Q: What does DFT-PBEsol give for LiI (Fm-3m) (-2% biaxial strain in the (001) plane)?
A: The atomic volume is 25.0 Å³ per atom.
As measured, unstrained LiI (Fm-3m) has a volume of 27.00 Å³/atom (diffraction).

Task: estimate the DFT (LDA) result for Mg₂CdZnO₄ (P4/mmm, no. 123) (remark: without LO-TO splitting).
Answer: highest Γ-point phonon frequency 588 1/cm

Q: What does DFT (LDA) give for GeSn₂C₂ (Imm2, no. 44) (under 0.5 GPa pressure) (remark: doubtful: the average over energy may be far from the value at the Fermi level itself, and can even change the other way)?
A: The mean density of states in a window of roughly ±0.2 eV centred on E_F is 0.297 states/eV per atom.

Q: What does DFT-PBEsol give for Sc₂Ga₂AlN₅ (R3m, no. 160)?
A: The directionally averaged hole effective mass (harmonic mean) is 0.670 mₑ.

Q: What does DFT-r2SCAN give for CdPbPSb (R3m, no. 160)?
A: The mean density of states in a window of roughly ±0.2 eV centred on E_F is 0.355 states/eV per atom and the average v_F is 4.519 10⁵ m/s.

Q: What does mBJ give for SrPbZr₂O₆ (Pmm2, no. 25) (remark: doubtful)?
A: The directionally averaged hole effective mass (harmonic mean) is 2.671 mₑ.

Task: estimate the revPBE+D3(BJ) result for ZnLu₂O₄ (I4/mmm, no. 139).
Answer: electron effective mass m* 0.35 mₑ

Task: estimate the HSE06@PBE result for LiAgTa2O6 (R3).
Answer: calculated minimum vertical band gap 4.184 eV

Task: estimate the revPBE result for Zr3AlC2 MAX phase (P63/mmc).
Answer: mean density of states in a window of roughly ±0.4 eV centred on E_F 0.295 states/eV per atom

Q: What does MACE-MPA-0 (machine-learned potential) give for In₂GaAlO₆ (R3, no. 146) (-1.6% biaxial strain parallel to (0001))?
A: The elastic strain energy is 6.889 meV atom⁻¹ and the half-trace of the in-plane stress tensor (compression negative) is -6.277 GPa.

Q: What does rVV10 give for LuYAg₆ (R3̄m, no. 166)?
A: The mean density of states in a window of roughly ±0.2 eV centred on E_F is 0.551 states/eV per atom.

Task: estimate the PET-MAD-S 1.6 (machine-learned potential) result for Pb2MgSe2Te (P-3m1) (+2.4% uniaxial strain along [0001], other dimensions held).
Answer: minimum optical phonon frequency ω_min at the Γ point (imaginary modes negative) 32.68 1/cm

Q: What does SevenNet-0 (machine-learned potential) give for Ta₂V₃Si (P6₃/mmc, no. 194) (+1.5% biaxial strain parallel to (0001))?
A: The elastic strain energy is 5.124 meV atom⁻¹ and the half-trace of the in-plane stress tensor (compression negative) is 3.672 GPa.

Q: What does DFT-PBEsol give for Ba₂ScTaO₆ (P4/mmm, no. 123) (+1.5% uniaxial deformation along [100], cell otherwise fixed)?
A: The minimum optical phonon frequency ω_min at the Γ point (imaginary modes negative) is -140.1 1/cm.

Task: estimate the DFT-PBEsol result for ScNi6AsP3 (P-6m2) (+2.4% uniaxial strain along [0001], other dimensions held).
Answer: mean density of states in a window of roughly ±0.4 eV centred on E_F 0.580 states/eV per atom

Task: estimate the DFT-PBE result for CoNiSi₄ (P4/mmm, no. 123).
Answer: cell parameter a 3.801 angstrom, length of lattice vector c 5.390 angstrom, density ρ 4.904 g/cm3, average nearest-neighbor distance 2.321 angstrom, minimum distance from Si to its nearest neighbors 2.316 angstrom and longest Si bond length in the first coordination shell 2.741 angstrom

Q: What does DFT-PBE give for Mg₃CdZn₂Te₆ (P3m1, no. 156)?
A: The electron effective mass m* is 0.12 mₑ.

Task: estimate the DFT-PBE result for B₆P (boron subphosphide) (R3̄m, no. 166) (uniaxial [0001] strain of +1%).
Answer: elastic strain energy 1.014 meV atom⁻¹ and σ (uniaxial, tension positive) 3.816 GPa

Task: estimate the DFT (LDA) result for ZrAlB₄ (Pmmm, no. 47) (remark: without LO-TO splitting).
Answer: highest Γ-point phonon frequency 959 1/cm

Task: estimate the DFT-PBE result for Fe₃Ni₃C₂ (C2, no. 5) (uniaxial [001] strain of -4.5%).
Answer: magnetization M 0.76 μB per atom

Q: What does DFT-PBE give for AgAl5Se8 (F-43m) (-4.5% biaxial strain in the (001) plane)?
A: The density ρ is 4.298 g/cm3, the average nearest-neighbor distance is 2.472 angstrom, the minimum distance from Se to its nearest neighbors is 2.450 angstrom, the longest Se bond length in the first coordination shell is 3.443 angstrom and the (001) out-of-plane strain is 17.80 %.

Q: What does mBJ give for chalcopyrite silver gallium sulfide (I4̄2d, no. 122)?
A: The calculated band gap E_g is 2.29 eV.
In the lab, it shows a band gap of 2.7 eV.

Q: What does mBJ give for BaAl2HfO6 (I-42m)?
A: The electron effective mass m* is 1.41 mₑ.

Q: What does PW91 give for a 2D slab of PbSe (lead selenide)?
A: The calculated band gap E_g is 1.26 eV.